Q: What does PBE0@PBE give for GeSi2N4 in P21/m (+4.5% shear strain between [010] and [100])?
A: The calculated band gap is 5.69 eV.

Q: What does DFT-PBE give for monoclinic Ge2Si in C2/m, no. 12?
A: The calculated band gap is 0.52 eV.

Q: What does DFT (r2SCAN) give for orthorhombic HfZrTi2O8 in C222, no. 21 (uniaxial strain ε = +3% along [010])?
A: The calculated band gap is 2.76 eV.

In the lab, unstrained BN (phase not stated) shows a band gap of 5.8 eV (298 K).
Q: What does GW (G0W0@PBE) give for w-BN in P63mc (+1.5% uniaxial strain along [0001])?
A: The calculated band gap is 6.67 eV.

When HfTiO4 (orthorhombic, Pbcn) is measured, the optical gap is 3.42 eV (nanostructure, nanocrystalline sputtered film, allowed indirect transition, optical transmission).
Q: What does GW (G0W0@PBE) give for HfTiO4 in P-4m2?
A: The calculated band gap is 3.89 eV.

Task: estimate the DFT (LDA) result for monoclinic Hf6C5 in C2/m, no. 12 (+2.4% equibiaxial strain in (001), other strain components zero).
Answer: calculated band gap 0.00 eV

Task: estimate the r2SCAN+D3(BJ) result for orthorhombic TaMo3S8 in Pmm2, no. 25 (uniaxial strain ε = -2.4% along [001]).
Answer: calculated band gap 0.00 eV

Task: estimate the HSE06@PBE result for Zr3SnO8 in I-42m.
Answer: calculated band gap 5.41 eV

Task: estimate the HSE06@PBE result for anti-Ruddlesden–Popper Ca4As2O in I4/mmm, no. 139.
Answer: calculated band gap 2.12 eV

Q: What does DFT-PBEsol give for monoclinic NaLaZn2Cd2P4 in Pm, no. 6 (under uniaxial strain of +3% in the [010] direction, other dimensions fixed)?
A: The calculated band gap is 0.60 eV.

Task: estimate the DFT (r2SCAN) result for cubic Pd2ScHg in Fm-3m, no. 225.
Answer: calculated band gap 0.00 eV

Task: estimate the DFT-PBEsol result for monoclinic Cu2InAlO4 in C2/m, no. 12 (uniaxial strain ε = +0.5% along [100]).
Answer: calculated band gap 0.92 eV

Task: estimate the DFT (r2SCAN) result for GeHfO4 in P-421m.
Answer: calculated band gap 3.21 eV

Task: estimate the DFT-PBE result for Ag2BiNbO6 in R-3 (remark: doubtful: the gap is so narrow that the bands may be crossed or inverted).
Answer: calculated band gap 0.13 eV

Q: What does GW (G0W0@PBE) give for layered lithium niobite (+1% equibiaxial strain in (0001))?
A: The calculated band gap is 2.33 eV.

Task: estimate the DFT (r2SCAN) result for cubic Mo6IrAu in Pm-3, no. 200 (+3% equibiaxial strain in (110), other strain components zero).
Answer: calculated band gap 0.00 eV

Experiment gives AlN (phase not stated) a band gap of 6.0 eV (gate dielectric).
Task: estimate the r2SCAN+rVV10 result for hexagonal aluminum nitride in P-6m2, no. 187 (atoms initially in the WC-type arrangement).
Answer: calculated band gap 0.73 eV

Task: estimate the DFT-PBEsol result for SrCaZr2O6 in I-42m.
Answer: calculated band gap 3.77 eV

Task: estimate the LDA (VWN) result for Mg5ZnO6 in P2/m.
Answer: calculated band gap 3.37 eV

As measured, GaPO4 (P3121) has a band gap of 7.1 eV.
Task: estimate the HSE06@PBE result for tetragonal gallium phosphate in I-4, no. 82.
Answer: calculated band gap 6.75 eV

Task: estimate the hybrid DFT (HSE06) result for LiMnO2 in P-1 (-3% biaxial strain in the (001) plane).
Answer: calculated band gap 3.65 eV

Q: What does PBE+D3(BJ) give for In3Sb3Se4Te5 in P1 (on the lattice of Bi3Sb3Se4Te5)?
A: The calculated band gap is 0.00 eV.

Q: What does DFT (LDA) give for cubic ZrIr4Zn in F-43m, no. 216 (at 4.5 GPa)?
A: The calculated band gap is 0.00 eV.

Q: What does DFT-PBEsol give for trigonal GaIn5N6 in P3m1, no. 156 (uniaxial strain ε = +1.2% along [0001])?
A: The calculated band gap is 0.00 eV.